DFT results

trigonal Ga3PAs2 in P3m1 / GGA-PBEsol / shear modulus (VRH average): 46.34 GPa / Hill-averaged Young's modulus: 115.1 GPa / elastic modulus C11: 143.9 GPa / elastic modulus C12: 43.75 GPa / elastic modulus C13: 34.91 GPa
tetragonal Mn2Au3Ni3 in P-4m2 / MACE-MPA-0 (machine-learned potential) / shear modulus (VRH average): 52.35 GPa / Hill-averaged Young's modulus: 140.4 GPa / elastic modulus C11: 183.2 GPa / elastic modulus C12: 140.6 GPa / elastic modulus C13: 120.3 GPa / elastic modulus C33: 200.6 GPa
cubic PbHfO3 in Pm-3m / GGA-PBE / shear modulus (VRH average): 85.94 GPa / Hill-averaged Young's modulus: 219.8 GPa / elastic modulus C11: 323.7 GPa / elastic modulus C12: 86.37 GPa / elastic modulus C44: 69.09 GPa
Ga7PAs6 in R3 / PET-MAD-S 1.6 (machine-learned potential) / shear modulus (VRH average): 41.22 GPa / Hill-averaged Young's modulus: 102.0 GPa / elastic modulus C11: 126.8 GPa / elastic modulus C12: 37.45 GPa / elastic modulus C13: 29.39 GPa / elastic modulus C33: 135.2 GPa
rutile-type CoF2 / GGA-PBE / shear modulus (VRH average): 32.89 GPa / Hill-averaged Young's modulus: 89.23 GPa / largest single-site spin moment (m_max): 2.647 μB / ν_VRH: 0.356 / longitudinal sound velocity v_l (polycrystalline): 5.733 km s⁻¹ [experimental value: shear modulus 39.22 GPa (rutile, 298 K, Hill average from single-crystal elastic constants, resonance), ordered moment 2.57 μB (for Co, at a low temperature), Poisson's ratio 0.347 (rutile, 298 K, Hill average from single-crystal elastic constants, ultrasonic pulse), longitudinal speed of sound 5.916 km/s (rutile, 298 K, isotropic Hill average from single-crystal elastic constants, ultrasonic pulse)]
willemite-II Si3N4 / GFN1-xTB (tight binding) / shear modulus (VRH average): 102.8 GPa / Hill-averaged Young's modulus: 266.0 GPa / total-energy difference E − E_P63/m: 105.7 meV/atom [experimental value: Si3N4 (P63/m): Young's modulus 314 GPa (ceramic, hot-pressed, 97% Si3N4 with additives); Si3N4 (phase not stated): shear modulus 122 GPa]
tetragonal Ni5Ge2Si3 in P4/mmm / SevenNet-0 (machine-learned potential) (remark: doubtful: it relaxed to a cell whose proportions differ from the given one's by over 8%) / shear modulus (VRH average): 8.93 GPa / Hill-averaged Young's modulus: 26.29 GPa / elastic modulus C11: 186.1 GPa / elastic modulus C12: 173.5 GPa / elastic modulus C13: 140.7 GPa / elastic modulus C33: 144.8 GPa
ilmenite-type MgGeO3 in R-3 / r2SCAN meta-GGA / shear modulus (VRH average): 107.9 GPa / Hill-averaged Young's modulus: 271.8 GPa / elastic modulus C11: 382.7 GPa / elastic modulus C12: 144.8 GPa / elastic modulus C13: 86.41 GPa
rhombohedral InGaTe2 in R3m / PBE+D3(BJ) / shear modulus (VRH average): 15.83 GPa / Hill-averaged Young's modulus: 39.18 GPa / elastic modulus C11: 59.32 GPa / elastic modulus C12: 15.97 GPa / elastic modulus C13: 12.65 GPa / elastic modulus C33: 32.69 GPa
trigonal Mg3ZnSe4 in P3m1 / MACE-MPA-0+D3(BJ) (machine-learned potential) / shear modulus (VRH average): 18.21 GPa / Hill-averaged Young's modulus: 48.98 GPa / elastic modulus C11: 79.21 GPa / elastic modulus C12: 44.04 GPa / elastic modulus C13: 34.20 GPa / elastic modulus C33: 90.74 GPa
orthorhombic PdPt2Ni in Pmmm / SevenNet-l3i5 (machine-learned potential) / shear modulus (VRH average): 56.92 GPa / Hill-averaged Young's modulus: 157.3 GPa / ν_VRH: 0.382 / longitudinal sound velocity v_l (polycrystalline): 4.330 km s⁻¹ / shear sound speed (polycrystalline): 1.894 km s⁻¹ / Debye temperature from elastic wave velocities: 260.9 K
K2TaVO6 in P4/mmm / MACE-MPA-0 (machine-learned potential) / shear modulus (VRH average): 113.5 GPa / Hill-averaged Young's modulus: 280.0 GPa / elastic modulus C11: 361.7 GPa / elastic modulus C12: 79.52 GPa / elastic modulus C13: 80.67 GPa / elastic modulus C33: 370.3 GPa
tetragonal AgInFe2Te4 in I-42m / MACE-MPA-0 (machine-learned potential) / shear modulus (VRH average): 14.32 GPa / Hill-averaged Young's modulus: 38.66 GPa
rhombohedral LaAl3O6 in R3 / MACE-MPA-0 (machine-learned potential) / shear modulus (VRH average): 95.41 GPa / Hill-averaged Young's modulus: 244.8 GPa / elastic modulus C11: 364.7 GPa / elastic modulus C12: 133.3 GPa / elastic modulus C13: 90.80 GPa / elastic modulus C33: 339.0 GPa
rhombohedral ScAlO3 in R32 / SevenNet-0 (machine-learned potential) / shear modulus (VRH average): 96.80 GPa / Hill-averaged Young's modulus: 249.3 GPa / elastic modulus C11: 345.8 GPa / elastic modulus C12: 149.8 GPa / elastic modulus C13: 120.7 GPa / elastic modulus C33: 296.6 GPa [experimental value: ScAlO3 (perovskite, Pnma): shear modulus 140 GPa (isotropic aggregate value)]
orthorhombic B3N2P in Imm2 / PET-OMAD-S (machine-learned potential) / shear modulus (VRH average): 213.9 GPa / Hill-averaged Young's modulus: 505.6 GPa / ν_VRH: 0.182 / empirical Vickers hardness estimate: 32.31 GPa / longitudinal sound velocity v_l (polycrystalline): 12.87 km s⁻¹ / shear sound speed (polycrystalline): 8.029 km s⁻¹
SnSi3 in R-3m, on the lattice of GeSi3 / DFT-LDA / shear modulus (VRH average): 39.66 GPa / Hill-averaged Young's modulus: 107.5 GPa / elastic modulus C11: 183.7 GPa / elastic modulus C12: 105.5 GPa / elastic modulus C13: 86.47 GPa / elastic modulus C33: 193.6 GPa
trigonal Ti2CrN3 in P-3m1 / MACE-MPA-0 (machine-learned potential) / shear modulus (VRH average): 131.9 GPa / Hill-averaged Young's modulus: 335.1 GPa / elastic modulus C11: 429.4 GPa / elastic modulus C12: 163.8 GPa / elastic modulus C13: 159.3 GPa / elastic modulus C33: 372.8 GPa
cubic TaAg3 in Pm-3m, on the lattice of TaIr3 / PET-MAD-S 1.6 (machine-learned potential) / shear modulus (VRH average): 39.06 GPa / Hill-averaged Young's modulus: 112.0 GPa / elastic modulus C11: 288.3 GPa / elastic modulus C12: 280.0 GPa / elastic modulus C44: 111.1 GPa / ν_VRH: 0.434
trigonal HfGeCSi in P3m1 / PET-OMAD-S (machine-learned potential) / shear modulus (VRH average): 46.04 GPa / Hill-averaged Young's modulus: 120.8 GPa / elastic modulus C11: 198.4 GPa / elastic modulus C12: 125.7 GPa / elastic modulus C13: 44.22 GPa / elastic modulus C33: 164.2 GPa
PtAgCu2 in P2 / MACE-MPA-0 (machine-learned potential) / shear modulus (VRH average): 44.52 GPa / Hill-averaged Young's modulus: 121.0 GPa / ν_VRH: 0.359 / longitudinal sound velocity v_l (polycrystalline): 4.053 km s⁻¹ / shear sound speed (polycrystalline): 1.900 km s⁻¹ / Debye temperature from elastic wave velocities: 261.3 K
orthorhombic Co4HfZrSi4 in Cmmm / PET-OMat-S (machine-learned potential) / shear modulus (VRH average): 98.55 GPa / Hill-averaged Young's modulus: 249.9 GPa / ν_VRH: 0.268 / longitudinal sound velocity v_l (polycrystalline): 6.388 km s⁻¹ / shear sound speed (polycrystalline): 3.596 km s⁻¹ / Debye temperature from elastic wave velocities: 500.7 K
wurtzite BN / vdW-DF-C09 / shear modulus (VRH average): 383.1 GPa / Hill-averaged Young's modulus: 860.9 GPa / total-energy difference E − E_P-6m2: -105.1 meV/atom [experimental value: BN (hexagonal, P63/mmc): Young's modulus 35 GPa (ceramic, hot-pressed, perpendicular to pressing direction); BN (zincblende, F-43m): shear modulus 410 GPa (ceramic, resonance ultrasound spectroscopy with micromechanics correction)]
trigonal In2GaAs3 in P3m1, on the lattice of In2GaSb3 / MACE-MPA-0 (machine-learned potential) / shear modulus (VRH average): 20.30 GPa / Hill-averaged Young's modulus: 45.89 GPa / elastic modulus C11: 51.52 GPa / elastic modulus C12: 8.32 GPa / elastic modulus C13: 3.23 GPa / elastic modulus C33: 53.59 GPa